DFT results

r²SCAN predicts that URh₂Zn₂ (space group I4/mmm) has a calculated bandgap of 0.00 eV.
GGA-PBE predicts that the (111) surface of SrPd (space group Pm-3m) has a surface energy γ of 0.73 J/m^2.
r2SCAN+rVV10 gives CuCdI3 (space group P-31m) a calculated bandgap of 1.70 eV.
Experiment gives Pd4S (P-421c) a density of 10.27 g/cm³ (single crystal, 298 K). r²SCAN gives tetrapalladium sulfide (Pd₄S) (space group P4̄2₁c) a theoretical density of 10.21 g cm⁻³, an energy above the lowest-energy combination of other phases of -2 meV per atom, a cohesive energy of 4.09 eV atom⁻¹ and a D(E_F) of 0.49 per eV per atom.
Experimentally, NiSe2 (Pa-3) has a volume of 17.67 Å³/atom (diffraction). r2SCAN+rVV10 predicts that nickel diselenide (NiSe₂) (space group Pnnm) has a V/N of 17.9 Å3/atom.
r2SCAN+rVV10 gives LaScGe (space group I4/mmm) an E_form of -0.84 eV atom⁻¹.
Measurements on LaIr3B2 (P6/mmm) find a volume of 13.82 Å³/atom (diffraction). r²SCAN predicts that LaIr₃B₂ (space group C2/m) has a V/N of 14.9 Å3/atom.
r²SCAN predicts that PbUO4 (space group Pbcm) has an E_form of -2.67 eV atom⁻¹.
In experiments on MgAs4 (P41212), the density is 4.62 g/cm³. r²SCAN gives MgAs₄ (space group P4₁2₁2) a theoretical density of 4.58 g cm⁻³ and a cohesive energy of 2.94 eV atom⁻¹.
the learned potential PET-MAD (on structures that it relaxed and DFT didn't) gives TlY₂CuSe₄ (space group R3m) (ion: Cu, by: vacancy) a MLIP energy barrier for copper migration via the vacancy mechanism of 0.47 eV.
r²SCAN gives GdScCBr (space group R3m) a max. atomic moment of 7.04 μB, a magnetization of 1.14 T, a magnitude of the spin polarization at the Fermi level of 17 % and a magnetic energy difference ΔE = E_other − E_FM (lowest-energy other order) of 4 meV per magnetic atom.
r2SCAN+rVV10 predicts that the (0001) surface plane of lithium chlorate (LiClO₃) (space group R3̄) has a semi-local DFT ionization potential (IP) of 6.50 eV and a χ (semilocal DFT) of 1.27 eV.